Mg$_{2}$Zn$_{3}$O$_{5}$ [R3m, No. 160]
functional: MACE-MPA-0+D3(BJ) (machine-learned potential)
c$_{44}$: 36.51 GPa

Rb3TaO8 [I-42m]
functional: MACE-MPA-0 (machine-learned potential)
c$_{44}$: 14.64 GPa
ν$_{H}$: 0.307
speed of sound (longitudinal, polycrystalline): 3.678 km/s
aggregate shear-wave velocity V$_{S}$: 1.940 km/s
Debye characteristic temperature from elastic data: 247.2 K

YGaO$_{3}$ [R32, No. 155]
functional: MACE-MPA-0+D3(BJ) (machine-learned potential)
c$_{44}$: 59.11 GPa
max. Γ phonon freq. (computed cell): 615.0 cm⁻¹
ν$_{H}$: 0.333
speed of sound (longitudinal, polycrystalline): 6.675 km/s
aggregate shear-wave velocity V$_{S}$: 3.339 km/s
Debye characteristic temperature from elastic data: 483.7 K

FePdPb$_{4}$ [I422, No. 97]
functional: EAM (force field)
remark: doubtful: it relaxed to a cell whose proportions differ from the given one's by over 8%
c$_{44}$: 18.52 GPa

2H-aluminum phosphide
functional: PET-OMat-S (machine-learned potential)
c$_{44}$: 39.20 GPa

NbMoC$_{2}$ [P-3m1, No. 164]
functional: PET-MAD-S 1.6 (machine-learned potential)
c$_{44}$: 199.8 GPa
ν$_{H}$: 0.233

In2Ga2SSe3 [P3m1]
functional: MACE-MPA-0+D3(BJ) (machine-learned potential)
c$_{44}$: 9.55 GPa

AgAl$_{6}$ [R-3, No. 148]
functional: EAM (force field)
c$_{44}$: 24.45 GPa

Na2LiAgCl4 [R-3m]
functional: PET-OMat-S (machine-learned potential)
c$_{44}$: 9.50 GPa
max. Γ phonon freq. (computed cell): 311.3 cm⁻¹

Cu$_{2}$InGaO$_{4}$ [P-3m1, No. 164]
functional: MACE-MPA-0 (machine-learned potential)
c$_{44}$: 27.30 GPa
ν$_{H}$: 0.347
speed of sound (longitudinal, polycrystalline): 5.579 km/s
aggregate shear-wave velocity V$_{S}$: 2.697 km/s
Debye characteristic temperature from elastic data: 384.4 K

CoPdGeSi [P4mm]
functional: MACE-MPA-0 (machine-learned potential)
c$_{44}$: 69.60 GPa
ν$_{H}$: 0.363

beta-tin nitride [P6$_{3}$/m, No. 176]
functional: PET-OMat-S+D3(BJ) (machine-learned potential)
c$_{44}$: 9.44 GPa
ν$_{H}$: 0.408
Vickers hardness (empirical model): 3.331 GPa
speed of sound (longitudinal, polycrystalline): 4.938 km/s
aggregate shear-wave velocity V$_{S}$: 1.946 km/s
Debye characteristic temperature from elastic data: 256.4 K
lab value: Sn3N4 (Fd-3m): nanoindentation hardness 13 GPa (polycrystal, load 0.003 N, nanoindentation)

Na2TaNbO6 [P4/mmm]
functional: MACE-MPA-0 (machine-learned potential)
c$_{44}$: 72.70 GPa
max. Γ phonon freq. (computed cell): 897.7 cm⁻¹
ν$_{H}$: 0.269
speed of sound (longitudinal, polycrystalline): 7.631 km/s
aggregate shear-wave velocity V$_{S}$: 4.293 km/s
Debye characteristic temperature from elastic data: 608.6 K

Al3As2Sb [I-4m2]
functional: DFT (PBEsol)
c$_{44}$: 44.71 GPa

MoFeAl [I4mm, No. 107]
functional: MACE-MPA-0 (machine-learned potential)
c$_{44}$: 101.8 GPa
ν$_{H}$: 0.335
speed of sound (longitudinal, polycrystalline): 6.493 km/s
aggregate shear-wave velocity V$_{S}$: 3.233 km/s
Debye characteristic temperature from elastic data: 457.0 K

zircon-type yttrium arsenate [I4$_{1}$/amd, No. 141]
functional: SevenNet-l3i5 (machine-learned potential)
c$_{44}$: 56.17 GPa
ν$_{H}$: 0.315
speed of sound (longitudinal, polycrystalline): 6.469 km/s
aggregate shear-wave velocity V$_{S}$: 3.362 km/s
Debye characteristic temperature from elastic data: 468.8 K